Computed values

1. rock-salt ZrN (Fm-3m): LDA mean density of states in a window of roughly ±0.2 eV centred on EF 0.321 states/eV per atom, average electron speed at the Fermi level 10.46 10⁵ m/s, arithmetic mean of the Voigt and Reuss shear moduli 166.5 GPa, VRH Young's modulus 416.8 GPa, elastic modulus C11 617.5 GPa, elastic modulus C12 110.9 GPa [lab value: shear modulus = 160 GPa, Young's modulus = 510 GPa (fcc), C11 = 471 GPa (295 K, neutron scattering), C12 = 88 GPa (295 K, neutron scattering)]
2. MgCdCl4, atomically thin sheet: HSE06 theoretical min. direct gap 5.865 eV
3. Y6AlGaN8 (C2/m): LDA average volume per atom 12.7 Å³ per atom
4. YLu3Ni4Sb4 (P-43m), at 12 GPa: r2SCAN conduction-band effective mass 0.68 m_0
5. LiAuPbN2 (P-4m2): r2SCAN mean density of states in a window of roughly ±0.2 eV centred on EF 0.186 states/eV per atom
6. Ge3Si3N8 (Imm2), +1% biaxial strain parallel to (001): PBE average volume per atom 9.4 Å³ per atom
7. Na2OsO4 (P-62m), -3.6% biaxial strain parallel to (0001): MACE-MPA-0 (machine-learned potential) energy difference ΔE with respect to the unstrained lattice 13.04 meV atom⁻¹, mean in-plane stress (negative in compression) -4.913 GPa
8. Li2PbO2 (C2/c): PBE+rVV10L conduction-band effective mass 0.60 m_0
9. InNbO4 (Cmmm): PBEsol hole effective mass mh* harmonically averaged over directions 1.919 m_0
10. ScPb2NbO6 (Pmm2): PBE average volume per atom 14.4 Å³ per atom
11. Re2Se4Cl5 (P1): HSE06@PBE theoretical energy band gap 1.50 eV
12. HfNb3Si4 (Pmm2): PBE E_f -0.37 eV atom⁻¹
13. SnSi3 (P-4m2): r2SCAN (remark: without LO-TO splitting) highest phonon wavenumber at q = 0 (without LO–TO splitting) 458 cm^-1
14. CoGe2 (Cmce), +0.5% biaxial strain in the (001) plane: AM05 mean density of states in a window of roughly ±0.4 eV centred on EF 0.420 states/eV per atom
15. CoNi3Si2 (Pmc21): SevenNet-0 (machine-learned potential) bulk modulus B 179 GPa
16. In4GaBN6 (Cm): r2SCAN conduction-band effective mass 0.11 m_0
17. AZTS (I-4): r2SCAN E_f -0.52 eV atom⁻¹
18. Ga3AlSb4 (P-4m2): HSE06@PBE theoretical energy band gap 0.94 eV
19. TiHfCO (R3m), using the TiHfCN cell parameters: PBEsol resistivity–mean free path product in the basal plane 8.145 10⁻¹⁶ Ω m², c-axis resistivity–mean free path product 21.87 10⁻¹⁶ Ω m²
20. Cu2TaNbS6 (Pmc21), +1.6% [010] uniaxial strain: r2SCAN0 theoretical min. direct gap 1.950 eV
21. Sn5Ge11 (P3m1): GFN1-xTB (tight binding) average volume per atom 26.8 Å³ per atom
22. Heusler Ni2MnSn (Fm-3m): PBEsol magnetization M 1.02 μB per atom [lab value: saturation moment per atom = 1.002 μB (low-temperature magnetization)]
23. Cd3SeTe2 (I-4m2), -1.6% biaxial strain parallel to (001): bond-order (force field) average volume per atom 31.3 Å³ per atom
24. silicon(IV) oxide (P6222), -2% biaxial strain parallel to (11-20): r2SCAN average volume per atom 13.4 Å³ per atom [lab value: unstrained SiO2 (P6222): volume = 13.23 Å³/atom (diffraction)]
25. alpha-ytterbium(II) hydride, +1% [100] uniaxial strain: PBE theoretical min. direct gap 0.356 eV
26. Ge7Si (P3m1), +3% (0001) biaxial strain, out-of-plane dimension fixed: PET-MAD-S 1.6 (machine-learned potential) frequency of the lowest Γ-point optical mode (negative values denote imaginary frequencies) 50.56 cm^-1
27. BaSnN3 (Pm-3m): vdW-DF2 (remark: doubtful: it includes the strain energy of another functional's geometry) E_f 0.39 eV atom⁻¹
28. CuAlCl2Br2 (Cm), +2% [010] uniaxial strain: PET-OMat-S+D3(BJ) (machine-learned potential) average volume per atom 23.2 Å³ per atom
29. Ga2TeSe (P-3m1): HSE06@PBE theoretical energy band gap 1.00 eV [lab value: GaTe0.5Se0.5 (alloy, monoclinic, C2/m): band gap = 1.8 eV (nanostructure, photoluminescence)]
30. Mo3ReSe8 (Pmm2): r2SCAN+rVV10 mean density of states in a window of roughly ±0.4 eV centred on EF 0.221 states/eV per atom
31. Sb4Bi3Br3 (C2/m): r2SCAN mean density of states in a window of roughly ±0.2 eV centred on EF 0.517 states/eV per atom
32. GdIrSi3 (I4mm): LDA magnetization M 1.37 μB per atom